Calculated properties

At the r²SCAN+rVV10 level, Cd3SnSF6 [R3m] shows a calculated band gap E_g of 1.9 eV. At the r²SCAN+rVV10 level, CuIn2VSe4 [C2] shows a calculated band gap E_g of 0.4 eV. At the GW (G0W0@r²SCAN) level, orthorhombic Sr₁₅Ti₁₆SnO₄₈ [Fmm2] (start: r²SCAN) shows a calculated band gap E_g of 3.3 eV. According to DFT (r2SCAN), tetragonal ReAl [P4/nmm] has a calculated band gap E_g of 0.0 eV. At the hybrid DFT (HSE06) level, chalcopyrite MgGeSb₂ shows a calculated band gap E_g of 1.0 eV. According to HSEsol, Li2ZnGaAlS5 [C2] has a calculated band gap E_g of 4.1 eV. According to hybrid DFT (HSE06), tetragonal ZnTeO₄ [I4₁md] has a calculated band gap E_g of 1.2 eV. According to DFT (r2SCAN), triclinic Cs₈Zr₃Ti₁₂TaAsO₃₅ [P1] has a calculated band gap E_g of 1.7 eV. At the hybrid DFT (HSE06) level, monoclinic NbVO₂F₆ [Cm] shows a calculated band gap E_g of 4.4 eV. According to hybrid DFT (HSE06), Ca3Ag6As4S12 [R3] has a calculated band gap E_g of 3.1 eV. At the DFT (r2SCAN) level, Y6Pd16In7 [Fm-3m] shows a calculated band gap E_g of 0.0 eV. According to r²SCAN+rVV10, monoclinic YHf₂O₅Cl [P2₁/c] has a calculated band gap E_g of 4.6 eV. According to DD-r²SCANH with spin-orbit coupling, Li3Cu(C6H4O3N)4·4H2O [P1] has a calculated band gap E_g of 3.6 eV. At the r²SCAN+rVV10 level, monoclinic K₂Se₃S₂₂ [C2] shows a calculated band gap E_g of 1.6 eV. At the hybrid DFT (HSE06) level, triclinic HgVO₃ [P1̄] shows a calculated band gap E_g of 3.0 eV. In experiments on Yb (phase not stated), the band gap is 0 eV (a metal, no gap). According to DFT (r2SCAN), cubic ytterbium [Fm3̄m] (remark: without spin-orbit coupling) has a calculated band gap E_g of 0.0 eV. At the DFT (r2SCAN) level, inverse spinel dicadmium stannate [P4₁22] shows a calculated band gap E_g of 1.1 eV. According to hybrid DFT (HSE06), triclinic Rb₃MnRh₂Sn₅O₁₆ [P1̄] has a calculated band gap E_g of 2.9 eV. At the hybrid DFT (HSE06) level, tetragonal Na₂CaMn₂GeV₂O₁₂ [I4₁/acd] shows a calculated band gap E_g of 2.8 eV. As measured, SnS (alpha-SnS, orthorhombic Pnma) has a band gap of 1.05 eV. According to DD-r²SCANH with spin-orbit coupling, cubic stannous sulfide [P2₁3] has a calculated band gap E_g of 2.3 eV. According to r²SCAN+rVV10, monoclinic KHf₂Se₄ [P2₁/m] has a calculated band gap E_g of 0.0 eV. According to an optimally tuned hybrid with spin-orbit coupling, monoclinic vanadyl arsenate [P2₁/c] has a calculated band gap E_g of 4.8 eV. At the r²SCAN+rVV10 level, YSc3Pt4Sb4 [P-43m] shows a calculated band gap E_g of 0.7 eV. According to DFT (r2SCAN), monoclinic NbMo₃Co₄Si₄ [C2] has a calculated band gap E_g of 0.0 eV.